According to DFT (r2SCAN), Ga2SiSe (I-42d) has a single-axis rms displacement u_rms (Ga, 298 K) of 0.102 Å, a single-axis rms displacement u_rms (Si, 298 K) of 0.094 Å and a single-axis rms displacement u_rms (Se, 298 K) of 0.091 Å.
According to r2SCAN+rVV10, double perovskite Cs₂NaErCl₆ has a single-axis rms displacement u_rms (Cs, 298 K) of 0.166 Å, a single-axis rms displacement u_rms (Na, 298 K) of 0.127 Å, a single-axis rms displacement u_rms (Er, 298 K) of 0.106 Å and a single-axis rms displacement u_rms (Cl, 298 K) of 0.175 Å.
According to DFT (r2SCAN), YbNiSi2 (Cmcm) has a single-axis rms displacement u_rms (Yb, 298 K) of 0.074 Å, a single-axis rms displacement u_rms (Ni, 298 K) of 0.074 Å and a single-axis rms displacement u_rms (Si, 298 K) of 0.078 Å.
According to DFT (r2SCAN), discandium trisulfide (Sc₂S₃) (Pnma, no. 62) (T/K = 300) has an a-axis phonon thermal conductivity κ_ph of 2.7 W m-1 K-1, a b-axis lattice thermal conductivity of 1.9 W m-1 K-1 and a lattice thermal conductivity along the c axis of 2.2 W m-1 K-1.
At the r2SCAN+rVV10 level, magnesium aluminium hydride (MgAl₂H₈) (P-3m1, no. 164) (remark: has imaginary modes) shows a most imaginary phonon frequency of -74 cm^-1 and a maximum phonon frequency of 2127 cm^-1.
According to r2SCAN+U, bismuth iron chromium oxide (Bi₂FeCrO₆) (R3, no. 146) has a single-axis rms displacement u_rms (Bi, 0 K) of 0.032 Å, a single-axis rms displacement u_rms (Fe, 0 K) of 0.039 Å, a single-axis rms displacement u_rms (Cr, 0 K) of 0.036 Å and a single-axis rms displacement u_rms (O, 0 K) of 0.057 Å.
At the PBEsol+U level, BaCaFe₄O₈ (P-31m, no. 162) shows a centre of the most intense infrared absorption band of 592 cm^-1, a highest infrared intensity among the vibrational modes of 3213 km/mol, a summed IR intensity ΣI_IR of 8787 km/mol and a highest polar longitudinal optical phonon frequency of 809 cm^-1.
In experiments on Sb2O3 (Pccn), the volume is 16.56 Å³/atom (diffraction). At the DFT (r2SCAN) level, valentinite (antimony sesquioxide) shows an average volume per atom of 17.1 Å3/atom.
According to r2SCAN+rVV10, beta-indium(II) selenide (T/K = 600) has a cubic anharmonic force as a percentage of the harmonic force at classical thermal displacements of 27, a four-phonon percentage of the total scattering rate of heat-carrying phonons of 27 and a percentage of lattice thermal conductivity from wave-like tunnelling of 2.
According to HSE06 + SOC, free holes in La₂MgPdO₆ (P2₁/c, no. 14) has a thermopower S with 1e+18 carriers/cm³ at 600 K of 784 μV/K, a thermopower S with 1e+19 carriers/cm³ at 600 K of 586 μV/K, a thermopower S with 1e+20 carriers/cm³ at 600 K of 388 μV/K and a thermopower S with 1e+21 carriers/cm³ at 600 K of 194 μV/K.
According to DFT (r2SCAN), Zn2Sn2AsP3 (C2) has a highest polar longitudinal optical phonon frequency of 352 cm^-1.
At the r2SCAN and r2SCAN+rVV10 level, BaZnOTe (P6₃mc, no. 186) shows an electronic dielectric constant of 5.53, a lattice contribution to the static dielectric constant of 5.53, a refractive index n of 2.35, a birefringence magnitude of 0.309, an electronic zero-frequency reflectivity R(0) of 0.163 and an electronic polarizability volume of 14.6 Å³ per formula unit.
At the r2SCAN+U and HSE06 level, Ca₂NiTeO₆ (P2₁/c, no. 14) shows a total (electronic + ionic) dielectric constant of 12.5.
When MoS2 (P63/mmc) is measured, the Debye temperature is 290 K (calorimetric, Debye fit near T = 0.3 theta). According to r2SCAN+rVV10, 3R-moly disulfide has a maximum phonon frequency of 474 cm^-1, a highest longitudinal-optic mode frequency at the Brillouin zone centre of 471 cm^-1, a DOS-weighted average phonon frequency ω_av of 296 cm^-1, a Θ_D from the first moment of the phonon DOS of 568 K, a widest phononic band gap of 43 cm^-1 and a ZPE of 55.1 meV/atom.
According to HSE06 + SOC, conduction electrons in Se₂S (P2₁, no. 4) has a maximum PF/τ at room temperature of 23 ×10¹⁰ W/(m K² s), a maximum PF/τ at 600 K of 51 ×10¹⁰ W/(m K² s) and a maximum PF/τ at 900 K of 74 ×10¹⁰ W/(m K² s).
According to DFT (r2SCAN), Sc3Ir2PdSn3 (P-62m) has a (1/ρ)(dρ/dT) at room temperature of 0.35 % per K, a ρ(77 K) of 8.6 micro-ohm cm, a 8 nm wire resistivity at room temperature along the best of three axes of 36 micro-ohm cm, a 300 K current-weighted mean free path of conduction electrons of 13 nm, a Drude relaxation time at room temperature of 19 fs and an electronic thermal conductivity LσT at room temperature (Wiedemann–Franz) of 15 W m-1 K-1.
At the DFT (r2SCAN) level, rubidium phosphinate (RbH₂PO₂) (Pnma, no. 62) shows a r.m.s. amplitude of vibration of phosphorus parallel to the a axis at 298 K of 0.207 Å, a b-axis RMS displacement of P at 298 K of 0.171 Å, a root-mean-square displacement of phosphorus along the c axis at 298 K of 0.186 Å, a r.m.s. amplitude of vibration of oxygen parallel to the a axis at 298 K of 0.231 Å, a b-axis RMS displacement of O at 298 K of 0.159 Å and a root-mean-square displacement of oxygen along the c axis at 298 K of 0.229 Å.
At the r2SCAN+rVV10 level, K₂GeSe₃ (P-1, no. 2) shows a r.m.s. amplitude of vibration of selenium parallel to the a axis at 298 K of 0.162 Å, a b-axis RMS displacement of Se at 298 K of 0.162 Å and a root-mean-square displacement of selenium along the c axis at 298 K of 0.158 Å.
At the DFT (r2SCAN) level, MgCdZn2S4 (I-42m) shows an electronic dielectric constant of 4.97, a lattice contribution to the static dielectric constant of 3.16, a refractive index n of 2.23, a birefringence magnitude of 0.005, an electronic zero-frequency reflectivity R(0) of 0.145 and an electronic polarizability volume of 23.6 Å³ per formula unit.
At the r2SCAN + SOC level, conduction electrons in RuGa₃ (P4₂/mnm, no. 136) (remark: The undoped crystal's own electrons and holes change the coefficient by 10 μV/K or more up to 10¹⁸ per cm³ at 600 K and up to 10²⁰ at 900 K, and the second set's often at heavier doping and lower temperature too. Those values, of which some even have their sign reversed, hang on the gap, and on giving electrons and holes the same relaxation time. HSE06 gives these bands a gap of 0.80 eV) shows a thermopower S with 1e+18 carriers/cm³ at room temperature of -525 μV/K, a thermopower S with 1e+19 carriers/cm³ at room temperature of -330 μV/K, a thermopower S with 1e+20 carriers/cm³ at room temperature of -163 μV/K and a thermopower S with 1e+21 carriers/cm³ at room temperature of -92 μV/K.
Experiment gives MnAsO4 (P21/c) a volume of 11.89 Å³/atom (293 K, diffraction). At the r2SCAN+U level, manganese(III) arsenate (MnAsO₄) (P2₁/c, no. 14) shows an average volume per atom of 12.0 Å3/atom.
At the r2SCAN+rVV10 level, 3R-molybdenum(IV) telluride (R3m, no. 160) (T/K = 300) shows a median MFP of heat-carrying phonons of 94 nm, a median v_g of heat-carrying phonons of 2.3 km s⁻¹ and a median phonon lifetime (heat-carrying modes) of 35 ps.
According to DFT (r2SCAN), B2 MnNi (Pm-3m) has a single-axis rms displacement u_rms (Mn, 0 K) of 0.040 Å and a single-axis rms displacement u_rms (Ni, 0 K) of 0.040 Å.
At the DFT (r2SCAN) level, MgCdS₂ (P-4m2, no. 115) shows a stiffness coefficient c11 of 92.0 GPa, a stiffness coefficient c12 of 35.9 GPa, a stiffness coefficient c13 of 53.3 GPa, a stiffness coefficient c33 of 72.1 GPa, a stiffness coefficient c44 of 28.2 GPa and a stiffness coefficient c66 of 10.9 GPa.